Calculated properties

We ran GGA-PBEsol on TaAs in I41md (-2.25% biaxial strain in the (001) plane) and found that its theoretical band gap is 0.00 eV. We ran rigid-ion Morse (force field) on cubic perovskite BaO3Ti ((001)-plane biaxial strain: -2.4%, cell clamped out of plane) and found that its strain energy is 17.97 meV atom⁻¹ and its mean in-plane stress (negative in compression) is -9.993 GPa. We ran LDA on a sheet of GaS and found that its enthalpy of formation is -0.73 eV per atom. In experiments on unstrained MoN (P63mc), the volume is 10.01 Å³/atom (diffraction). We ran MACE-MPA-0 (machine-learned potential) on NiAs-type MoN in P6_3/mmc (+0.5% uniaxial deformation along [0001]) and found that its atomic volume is 10.3 A^3/atom.